First-principles data

LiHfIrGe [F-43m]
functional: PET-OMat-S (machine-learned potential)
remark: without LO-TO splitting
highest zone-center phonon: 383 cm⁻¹

RbFeSe$_2$ [C2/c], (010)-plane biaxial strain: +1.6%
functional: r2SCAN+rVV10
largest spin moment on one atom: 3.512 μB
lab value: unstrained RbFeSe2 (C2/c): ordered moment 2.66 μB (powder, for Fe, neutron diffraction)

Mg$_2$Hg$_2$S$_3$Se [P3m1], lattice parameters set to Mg$_2$Cd$_2$S$_3$Se values
functional: DFT-HSE06
remark: without LO-TO splitting
highest zone-center phonon: 364 cm⁻¹

BaRuAs [P4/nmm], (001) plane strained biaxially by +2%, remaining dimensions unchanged
functional: PET-OMat-S (machine-learned potential)
energy relative to the unstrained cell: 8.818 meV/atom
mean in-plane stress, positive in tension: 2.401 GPa

Sr$_3$Mg$_2$Cu$_2$As$_4$ [P$\bar{3}$m1]
functional: DFT-PBEsol
lowest optical phonon at the zone centre (negative if imaginary): 55.36 cm⁻¹
mean lattice thermal conductivity at 300 K: 4.230 W/(m K)
lattice thermal conductivity across the c axis at 300 K: 4.757 W/(m K)
lattice thermal conductivity along the c axis at 300 K: 3.176 W/(m K)
mean lattice thermal conductivity at 300 K with a single isotope of each element: 4.271 W/(m K)

Al$_3$PAsSb [C222]
functional: PET-OMat-S (machine-learned potential)
bulk modulus: 64 GPa

Ru$_2$CoAl$_3$ [P4/mmm]
functional: MS-PBEl
formation energy: -0.7 eV per atom

CoNiZn$_2$ [P4/mmm]
functional: PBEsol+SOC
density of states within about 0.2 eV of the Fermi level: 0.976 states/eV per atom
largest spin moment on one atom: 1.050 μB
largest orbital moment on one atom, in size: 0.086 μB